Computed values

Formula & Symmetry & Theory & Average volume per atom [Å³ per atom] & experiment \\
\hline
Ba4Bi2Se & I-42d & DFT (r2SCAN) & 41.1 & - \\
Al7Ru5Mo & P4/nmm, #129 & DFT (r2SCAN) & 13.7 & - \\
Cu8SiS6 & Pmn2_1, #31 & hybrid DFT (HSE06) & 15.8 & - \\
Sr6Zn3Ga2Ge2Se16 & I213 & r²SCAN+rVV10 & 26.4 & - \\
Zr3Ca2O8 & P-1, #2 & DFT (r2SCAN) & 13.9 & - \\
Fe2Ti2TeSe & P-4m2 & r²SCAN+rVV10 & 15.4 & - \\
Hf16CsSi16Sb8Te8 & C2/m, #12 & r²SCAN+rVV10 & 23.6 & - \\
Ti7MoN8 & Amm2 & DFT (r2SCAN) & 9.6 & - \\
β-VO(PO4) & Pnma & DFT (r2SCAN) & 11.9 & volume 11.87 Å³/atom (diffraction) \\
VZr2YO8 & I-4, #82 & DFT (r2SCAN) & 11.6 & - \\
Hf2Ga2NaN5 & P3m1, #156 & DFT (r2SCAN) & 12.2 & - \\
NbTaC2 & R-3m, #166 & r²SCAN+rVV10 & 11.1 & - \\